Computed values

DFT-r2SCAN predicts that rock-salt HfN (Fm-3m) (-0.8% biaxial strain in the (001) plane) has an average volume per atom of 11 Å3/atom. As measured, unstrained HfN (Fm-3m) has a volume of 11.53 Å³/atom (diffraction).